First-principles data

Task: estimate the r2SCAN result for Na2TeO4 (Pbcn).
Answer: cell volume per atom 13.0 Å^3/atom
Measurements on it find a volume of 13.22 Å³/atom (diffraction).